First-principles data

crystal & space group & case & method & remark & result & expt. \\
\hline
PbCl2-type CdF$_2$ & - & at the lattice parameters of CaF$_2$ & GW (G0W0@HSE06) & - & calculated E$_{gap}$ 6.13 eV & unstrained CdF2 (cubic fluorite, Fm-3m): band gap 8.0 eV \\
FePO$_4$ & I4$_1$/a & at p = 6 GPa & DFT-PBEsol & - & atomic volume 8.9 Å³/atom & FePO4 (P3121) at ambient pressure: volume 13.94 Å³/atom (diffraction) \\
V$_2$Pt$_3$ & Immm & at p = 4.5 GPa & PBEsol+DMFT & - & highest long-lived on-site d-electron moment in the paramagnetic (PM) phase 0.366 μB; largest unscreened (instantaneous) d-shell local moment 1.933 μB; mass enhancement m*/m 1.332 & - \\
La2Cd2Ge & Cmcm & -1.5% uniaxial strain along [100] & DFT (r2SCAN) & - & atomic volume 28.2 Å³/atom & - \\
Fe3GeO4 & I-42m & on the lattice of Cu3GeO4 & DFT-PBEsol & - & magnetization M 1.30 μ_B/atom & - \\
Te$_2$I & C2/m & +4.5% [001]/[010] shear strain & LC-ωPBE & - & calculated minimum direct band gap 5.571 eV & - \\
V$_3$IrN & Pm$\bar{3}$m & - & DFT (r2SCAN) & - & formation energy per atom -0.84 eV/atom & - \\
B2AsSb & R3m & - & PET-MAD-S 1.6 (machine-learned potential) & - & formation energy per atom 0.16 eV/atom & - \\
L12 FePd$_3$ & Pm$\bar{3}$m & FM ordering & vdW-DF-cx & - & atomic volume 14.1 Å³/atom & - \\
RuCoCuAl & P4mm & +3% [001]/[110] shear strain & vdW-DF & - & magnetization M 0.34 μ_B/atom & - \\
Nb$_2$VPt & P4$_2$/mmc & spin polarization neglected & hybrid DFT (HSE06) & - & calculated E$_{gap}$ 0.00 eV & - \\
ScCrO4 & Cmcm & - & DFT (LDA) & doubtful: it includes the strain energy of another functional's geometry & energy difference ΔE with respect to the I41/amd phase 44.32 meV/atom & - \\